Calculated properties

ZrPdSn [F-43m], +2% biaxial strain in the (111) plane
functional: SCAN0
atomic volume: 21.5 Å³/atom
experiment: unstrained ZrPdSn (F-43m): volume = 21.05 Å³/atom (diffraction)

CrZn₃Zr₂ [R3̄m]
functional: DFT (PBEsol)
atomic volume: 15.9 Å³/atom

CaCu2SiP [I4mm]
functional: HISS
atomic volume: 15.8 Å³/atom

AsCaGePd₂ [Fmm2]
functional: PET-MAD-S 1.6 (machine-learned potential)
atomic volume: 18.8 Å³/atom